TlHf2N (P6_3/mmc) by DFT-r2SCAN → net magnetic moment 0.00 μB/atom
Mg3BiSb (P3m1) by DFT-HSE06 (remark: without spin-orbit coupling) → computed band gap 0.43 eV
VTbO3 (Pnma) by r²SCAN+rVV10 → volume 11.2 Å³/atom
TcIn36Te17Se18 (P3m1) by r²SCAN+rVV10 → shear modulus 15 GPa, Young's modulus 37 GPa
beta-MoFeO4 by r²SCAN+U+rVV10 → volume 13.6 Å³/atom
RaCa6O17P4 (R-3m) by DFT-r2SCAN → bulk modulus 99 GPa
Th4PtTe4 (P4/mcc) by DFT-HSE06 → computed band gap 0.00 eV
SnZnAg2S4 (I-42m) by r²SCAN+rVV10 → energy of the cheapest swap of two unlike atoms 0.38 eV
ordered SnTe0.25Se0.75 (Pmn2_1) by r²SCAN+rVV10 → density 5.97 g/cm³, energy above competing phases 49 meV/atom, cohesive energy 3.41 eV/atom
Ag6KSe4 (I4/mmm) by DFT-r2SCAN → volume 23.3 Å³/atom
Ti2ScN2 (C2/m), Vac_N[0] defect by DFT-r2SCAN → change of the net moment by a vacancy 0.00 μB
HfAgRbTe3 (P2_1/m) by r²SCAN+rVV10 → volume 31.9 Å³/atom; vs experiment: volume = 31.51 Å³/atom (diffraction)
In15PdSe16S8 (P1) by r²SCAN+rVV10 → bulk modulus 17 GPa
CoMn5 (Cmmm) by DFT-r2SCAN → formation energy -0.06 eV/atom
chalcopyrite BeSiN2 (I-42d), (112) surface by DFT-r2SCAN → surface energy 3.39 J/m2
SrAs2S4 (P1) by DFT-r2SCAN → density 3.28 g/cm³, energy above competing phases 54 meV/atom, cohesive energy 3.55 eV/atom